DFT results

Q: What does HSE12 give for the (11-20) PtNiF2 surface (R-3m) (7.0 Å film)?
A: The net spin moment is 0.7 μB/atom.

Q: What does HSE06 give for the (010) Hf2CoAu surface (P21/m) (8.3 Å film)?
A: The calculated bandgap is 0.0 eV.

Task: estimate the DD-RSH-CAM result for CdIn2O4 (I41/amd).
Answer: calculated largest eigenvalue gap in the neighborhood of the Fermi level 3.383 eV and calculated energy gap between occupied and unoccupied states 3.383 eV

Task: estimate the r2SCAN result for Zr substituting for Sc (12-fold site) in Y2Sc2O (P4/mmm) (1 in 12).
Answer: a 5.072 Å, cell length c 4.237 Å, mean dopant–neighbour distance over the 12 closest atoms 3.378 Å and volume change per atom -0.508 %

Task: estimate the HSE06 result for a neutral Al interstitial in Sc3PtGa2Al3 (P-62m) (27-atom cell).
Answer: DOS near EF (about ±0.4 eV) 0.279 states/eV per atom

Q: What does LDA give for a neutral Li interstitial in TiPtS2Se2 (Pm) (24-atom cell, from the pure elements) (remark: doubtful: it includes the strain energy of another functional's geometry)?
A: The formation enthalpy is -1.7 eV.

Q: What does r2SCAN give for CaSiF6 (R-3)?
A: The a is 5.220 Å and the cell length c is 13.74 Å.
Experimentally, it has a = 5.35, c = 13.583 Å (laboratory powder X-ray diffraction).

Q: What does PBEsol give for neutral antisite W on the Ir sublattice (next to 12 Ir) in WIr7 (Fm-3m) (32-atom cell, W-rich) (remark: doubtful)?
A: The formation enthalpy is -1.2 eV.

Q: What does PET-OMat-S+D3(BJ) (machine-learned potential) give for In2Ga6Se7S (Cm)?
A: The atomic volume is 25 A^3/atom.

Task: estimate the HSE06 result for Ti substituting for Y in Y2Si2O7 (P21/m) (1 in 8).
Answer: a 5.016 Å, b 8.002 Å, cell length c 7.320 Å, mean dopant–neighbour distance over the 7 closest atoms 2.270 Å and volume change per atom -1.872 %

Q: What does N12-SX give for the (010) CuBSe2 surface (Pna21) (11.0 Å film)?
A: The ionization potential (IP) is 5.5 eV.

Task: estimate the r2SCAN+rVV10 result for the neutral Ar interstitial in MnNiSe2 (P-3m1) (36-atom cell) (remark: doubtful: the cells may be in different spin or electronic states, so their differences needn't come from the stated change).
Answer: total magnetization of the cell 34.63 Bohr magnetons

Q: What does HSE06 give for Rb3LiAg2Sb2 (Pm) (remark: doubtful: two programs disagree under PBEsol)?
A: The a is 7.014 Å.

Q: What does HSE06 give for the neutral As vacancy (next to 2 Ga and 2 In) in In3Ga3P4As2 (Pmm2) (24-atom cell)?
A: The calculated largest eigenvalue gap in the neighborhood of the Fermi level is 0.256 eV and the calculated energy gap between occupied and unoccupied states is 0.000 eV.

Task: estimate the PBEsol result for the neutral Te vacancy in LaTeO4F (C2/m) (28-atom cell, from the pure elements).
Answer: formation enthalpy 5.4 eV

Task: estimate the PBEsol result for the (100) Nb2MnSi2 surface (P4/mbm) (6.3 Å film) (remark: not the ground state).
Answer: specific surface energy 2.9 J m⁻²